Calculated properties

[HSE06] Ag2AsS2 in Pc, monoclinic: theoretical band gap = 1.35 eV
[HSE06] LiIr(SO4)2 in C2/m: theoretical band gap = 3.64 eV
[HSE06] cobalt(III) sulfate in R-3c, rhombohedral: theoretical band gap = 2.16 eV
[r2SCAN+rVV10] Ca2LaCuSe4 in Cmcm, orthorhombic: theoretical band gap = 1.21 eV
[HSE06] RbSrTaS4 in P21/m, monoclinic: theoretical band gap = 3.46 eV
[HSE06] Cs2CdSnO4 in I-4: theoretical band gap = 3.38 eV
[HSE06] LiNO2·H2O in P21/c, monoclinic: theoretical band gap = 4.80 eV
[HSE06] Rb6TcP4 in P63mc: theoretical band gap = 0.00 eV
[HSE06] Sr2Rh3IrSb4 in P-4m2, tetragonal: theoretical band gap = 0.00 eV
[r2SCAN] Mg3Sn4 in R-3m, rhombohedral: theoretical band gap = 0.00 eV
[HSE06] LiAgBi2S4 in P2/m, monoclinic: theoretical band gap = 1.19 eV
[HSE06] OsPS in P21/c: theoretical band gap = 1.67 eV
[r2SCAN] ZrMnIr in Imma: theoretical band gap = 0.00 eV
[HSE06] LiYb4AuO8 in Cmmm, orthorhombic: theoretical band gap = 3.84 eV
[HSE06] K3MnF6 in P21/c: theoretical band gap = 3.58 eV
[HSE06] Tl3MgCd2F9 in P-3m1, trigonal: theoretical band gap = 5.23 eV
[r2SCAN] Ca3Sn2 in P43212: theoretical band gap = 0.44 eV
[r2SCAN] W2Ru5Ir in Amm2, orthorhombic: theoretical band gap = 0.00 eV
[HSE06] lead chlorofluoride in Pnma, orthorhombic: theoretical band gap = 4.78 eV; vs experiment: PbClF (P4/nmm): optical gap = 4.59 eV (single crystal, transmission edge)
[HSE06] Sr6UO8 in Fm-3m, cubic: theoretical band gap = 1.92 eV
[r2SCAN] CaLa2Y6 in P-1, triclinic: theoretical band gap = 0.00 eV
[r2SCAN+rVV10] BaSeCl in Immm, orthorhombic: theoretical band gap = 1.49 eV
[HSE06] Bi6ZrO12 in R-3, rhombohedral: theoretical band gap = 0.00 eV
[HSE06] Tl3Ho2ScS6 in C2/m, monoclinic (remark: 4f levels left out): theoretical band gap = 1.74 eV
[HSE06] Zn2OS in I-42d: theoretical band gap = 2.56 eV; vs experiment: ZnO0.5S0.5 (alloy): band gap = 2.6 eV (films by pulsed laser deposition and ALD)
[HSE06] KNa3Au2As2 in Pm, monoclinic: theoretical band gap = 0.94 eV
[HSE06] ScHfN in P3m1: theoretical band gap = 0.00 eV
[HSE06] AgCN4H4 in P-1: theoretical band gap = 4.09 eV
[HSE06] CuFeAlS4 in P4122: theoretical band gap = 0.19 eV
[HSE06] cubic titanium disulfide: theoretical band gap = 0.25 eV; vs experiment: TiS2 (P-3m1): band gap = 0.3 eV (give or take 0.1, an indirect gap, at an unstated temperature, by angle-resolved photoemission, on a nearly stoichiometric sample)
[HSE06] C10H8N4O6V in P21, monoclinic: theoretical band gap = 3.10 eV
[HSE06] Ca11Al14O32 in C2, monoclinic: theoretical band gap = 4.90 eV